1. quartz (SiO2) (P3221), -0.8% (0001) biaxial strain: non-SCC DFTB (tight binding) atomic volume 12.1 Å3/atom; vs experimental value: unstrained SiO2 (P3121): volume = 12.58 Å³/atom (diffraction)
2. indium gallium sulfide InGaS2, freestanding sheet, +3% in-plane uniaxial strain perpendicular to the shortest lattice vector: PBE0@PBE (remark: doubtful) EA 3.72 eV
3. Ga2B3N3P2 (Cm), under 15 GPa pressure: PBE effective mass of electrons 0.42 m₀
4. 3R-InSe, -1% uniaxial strain parallel to [0001]: LDA lowest zone-center optical phonon frequency (negative if imaginary) 39.60 1/cm
5. LaYO2F2 (R3m): HSE06 computed band gap E_g 6.18 eV
6. manganese antimonide Mn2Sb (P4/nmm), ferromagnetic (100) sheets with alternating magnetization: PBE (remark: doubtful: it includes the strain energy of another functional's geometry) energy difference ΔE with respect to the ferromagnetically initialised state 47.75 meV per Mn atom
7. Pb5Se2Te3 (C2/m), -0.5% (001) biaxial strain: LDA total energy per atom referenced to zero strain 0.525 meV atom⁻¹, mean in-plane stress σ_∥ (positive = tensile) -0.566 GPa
8. Fe3Co4PtPd4 (Pmm2), -2.25% biaxial strain in the (010) plane: WC net magnetic moment μ 1.44 Bohr magnetons per atom
9. barium manganese oxide BaMnO3 (P63cm): PBEsol formation energy from the elements -2.35 eV atom⁻¹
10. bcc Nb: PBEsol atomic volume 17.4 Å3/atom; vs experimental value: volume = 18.07 Å³/atom (diffraction)
11. lead tin titanium oxide Pb2SnTiO6 (P4/mmm), under 6 GPa pressure: PBEsol a-axis lattice constant 5.587 Å, lattice constant c 3.971 Å, calculated density 9.069 g/cm^3, average nearest-neighbour interatomic distance 2.117 Å, smallest first-neighbour distance of tin 1.986 Å, maximum distance from Sn to its first-shell neighbors 2.026 Å
12. gallium aluminum antimonide GaAlSb2 (P3m1): GLLB-SC effective mass of electrons 0.06 m₀